{"formula": "Zr5S9Cl2", "sg": "C2/m", "xc": "r2SCAN+rVV10", "decomposition energy ΔEd (compound minus competing phases) [meV per atom]": 40}
{"formula": "Lu2Mn6O9", "sg": "Cmc21", "xc": "r2SCAN+U", "total magnetic moment per atom [μ_B/atom]": 0.00}
{"formula": "K2GeF6", "sg": "P63mc", "xc": "DD-r2SCANH with spin-orbit coupling", "smallest vertical gap relative to the band gap Eg, both from DD-r2SCANH [eV]": 0.00}
{"formula": "RbUO3", "sg": "Pm-3m", "experiment": "formation enthalpy = -1521 kJ/mol, or -3.153 eV/atom (298.15 K, solution calorimetry)", "xc": "r2SCAN+U", "formation enthalpy [eV per atom]": -3.16}